When orthorhombic CsRb2MgBr5 (Immm) (+0.75% equibiaxial strain in (100)) is calculated with r²SCAN+D3(BJ) (remark: without LO-TO splitting), the highest zone-center phonon is 253 cm⁻¹.
When tetragonal BaMgPt2Si (I-4m2) is calculated with PET-MAD-S 1.6 (machine-learned potential) (remark: without LO-TO splitting), the highest zone-center phonon is 293 cm⁻¹.
When monoclinic aluminum niobate (uniaxial [010] strain of -1.5%) is calculated with r2SCAN meta-GGA (remark: without LO-TO splitting), the highest zone-center phonon is 935 cm⁻¹.
We ran MACE-MPA-0 (machine-learned potential) on tetragonal TaNiGa (I4mm) (remark: without LO-TO splitting) and found that its highest zone-center phonon is 209 cm⁻¹.
When rock-salt strontium oxide (uniaxial [001] strain of +0.75%) is calculated with r2SCAN meta-GGA (remark: without LO-TO splitting), the highest zone-center phonon is 222 cm⁻¹. In experiments on unstrained SrO (Fm-3m), the highest zone-centre phonon is 224 cm⁻¹.
We ran DFT (PBEsol) on cubic Mg2Sr (Fd-3m) (remark: without LO-TO splitting) and found that its highest zone-center phonon is 249 cm⁻¹.
When tetragonal tantalum arsenide (TaAs) (I41md) (uniaxial [001] strain of +1.5%, laterally clamped) is calculated with SOGGA11 (remark: without LO-TO splitting), the highest zone-center phonon is 237 cm⁻¹. In experiments on TaAs (I41md), the highest zone-centre phonon is 261 cm⁻¹ (at room temperature, by polarised Raman scattering, on a single crystal).
We ran SevenNet-l3i5 (machine-learned potential) on tetragonal CaRhZn5 (P4/mmm) (remark: without LO-TO splitting) and found that its highest zone-center phonon is 205 cm⁻¹.